Calculated properties

Q: What does revPBE0 give for MgGa$_2$Se$_4$ (magnesium gallium selenide) (#111) (at the lattice parameters of MgAl$_2$Se$_4$)?
A: The calculated electronic band gap is 3.02 eV.
Measurements on unstrained MgGa2Se4 (defect chalcopyrite-like, tetragonal, I-4) find a band gap of 2.96 eV (powder, 300 K, UV-Vis-NIR diffuse reflectance).

Task: estimate the HSE06 result for Sr$_2$RaSe$_3$ (#164) ((11-20) plane strained biaxially by -1%).
Answer: calculated electronic band gap 2.92 eV

Task: estimate the r²SCAN result for Al5PAs2Sb2 (Imm2).
Answer: calculated electronic band gap 1.31 eV

Task: estimate the HSE06 result for CuMgN (#131).
Answer: calculated electronic band gap 0.77 eV

Q: What does HISS give for Sc2MnRu2Sn (C2/m)?
A: The calculated electronic band gap is 0.00 eV.

Task: estimate the r2SCAN0 result for GaS (gallium(II) sulfide) (#166).
Answer: calculated electronic band gap 3.43 eV
When GaS (3-layer polytype, R-3m) is measured, the band gap is 2.55 eV (film, room-temperature photoluminescence).

Q: What does r²SCAN give for VCsOBrCl$_3$ (#1) ((100) plane strained biaxially by -2%)?
A: The calculated electronic band gap is 1.11 eV.

Q: What does HSE06+D3(BJ) give for ordered MoS$_{0.5}$SeTe$_{0.5}$ (#160) ((0001) plane strained biaxially by -1.2%)?
A: The calculated electronic band gap is 1.10 eV.

Task: estimate the HISS+SOC result for Sc$_2$InYTe$_2$ (#99) ((001) plane strained biaxially by -0.8%).
Answer: calculated electronic band gap 0.00 eV

Q: What does M06-SX give for ordered HgS$_{0.5}$Te$_{0.5}$ (#160)?
A: The calculated electronic band gap is 0.00 eV.

Task: estimate the HSE06 result for Rh$_2$OsNb (#12).
Answer: calculated electronic band gap 0.00 eV

Task: estimate the BEEF-vdW result for As$_3$Se$_2$ (#166).
Answer: calculated electronic band gap 0.00 eV
Experiment gives As3Se2 (amorphous) an optical gap of 1.85 eV (film, unimplanted, optical absorption).

Task: estimate the HSE12 result for ZnAg$_2$SiO$_4$ (#7).
Answer: calculated electronic band gap 2.75 eV

Q: What does HSE06 give for AlLuYLaO$_6$ (#146)?
A: The calculated electronic band gap is 6.08 eV.

Task: estimate the HSE06 result for ordered In$_{0.5}$Al$_{0.5}$S (#15) (at the lattice parameters of InAlSe$_2$).
Answer: calculated electronic band gap 1.26 eV

Q: What does PBEsol give for B1 calcium telluride?
A: The calculated electronic band gap is 1.35 eV.
Experimentally, it has an optical gap of 4.1 eV.

Task: estimate the WC result for CoSc3N (Pm-3m).
Answer: calculated electronic band gap 0.00 eV

Task: estimate the r²SCAN result for Pb$_5$Hg$_2$S$_4$Se$_3$ (#160).
Answer: calculated electronic band gap 0.73 eV

Q: What does optB88-vdW give for ordered ZnIn$_{1.5}$Ga$_{0.5}$O$_4$ (#166)?
A: The calculated electronic band gap is 1.52 eV.

Q: What does HSEsol give for MnSb$_2$ (manganese diantimonide) (#140)?
A: The calculated electronic band gap is 0.00 eV.

Q: What does HISS give for Ca2VO3 (Immm) (-0.8% uniaxial strain along [010])?
A: The calculated electronic band gap is 4.57 eV.

Q: What does PBEsol+DMFT give for PtNi4 (I4/m) (-4.5% uniaxial strain along [110], other dimensions held)?
A: The calculated electronic band gap is 0.00 eV.

Task: estimate the BLYP result for GaZn$_2$AuBa (#107).
Answer: calculated electronic band gap 0.00 eV

Q: What does LC-ωPBE give for ordered Zn$_{1.5}$Hg$_{0.5}$WO$_4$ (#1) (+2.4% axial strain along [001] at fixed cross-section)?
A: The calculated electronic band gap is 6.57 eV.

Task: estimate the r²SCAN result for AuNiZn$_4$ (#123) (at the lattice parameters of Pt$_4$NiAu).
Answer: calculated electronic band gap 0.00 eV

Q: What does r2SCAN+SOC give for Ruddlesden-Popper barium orthostannate (#139)?
A: The calculated electronic band gap is 3.53 eV.

Q: What does GW (G₀W₀@r2SCAN) give for RhKTe$_2$ (#164)?
A: The calculated electronic band gap is 1.30 eV.

Q: What does PBEsol give for PbHfGe$_2$O$_8$ (#10) (at the lattice parameters of HfSnGe$_2$O$_8$)?
A: The calculated electronic band gap is 0.89 eV.

Task: estimate the r2SCAN0 result for Al$_2$GaNP$_2$ (#44) (external pressure of 6 GPa).
Answer: calculated electronic band gap 2.19 eV

Task: estimate the r²SCAN result for Au$_4$Pt$_4$Rh (#139).
Answer: calculated electronic band gap 0.00 eV

Task: estimate the HISS+SOC result for K2PbSTe (P21/m) (+3.6% shear strain between [100] and [010]).
Answer: calculated electronic band gap 1.57 eV

Q: What does MS-PBEl give for MoRu (Pmma) (on the lattice of MoPt)?
A: The calculated electronic band gap is 0.00 eV.
In the lab, unstrained Mo0.5Ru0.5 (alloy) shows a band gap of 0 eV (a metal, no gap).